Calculated properties

## PtIrLaCa in Amm2
PET-OMat-S (machine-learned potential) results
Hill-averaged shear modulus G_H: 28.67 GPa
VRH-averaged elastic modulus E: 75.89 GPa
Poisson's ratio (Voigt–Reuss–Hill average): 0.324
longitudinal wave velocity of the polycrystalline aggregate: 3.343 km s⁻¹
speed of sound (shear waves, polycrystal): 1.707 km s⁻¹
Debye characteristic temperature from elastic data: 197.7 K

## Fe2BeSi in Fm-3m
RPA@PBEsol results
remark: doubtful: it includes the strain energy of another functional's geometry
formation energy from the elements: -0.28 eV per atom

## CoIr2W in Cmcm
DFT-HSE06 results
remark: doubtful: it includes the strain energy of another functional's geometry
formation energy from the elements: -0.09 eV per atom

## MoO3-II
M08-SO results
theoretical minimum direct band gap: 7.421 eV
observed: MoO3 (orthorhombic alpha-MoO3, Pnma): smallest direct gap = 3.2 eV (nanostructure, diffuse reflectance spectroscopy)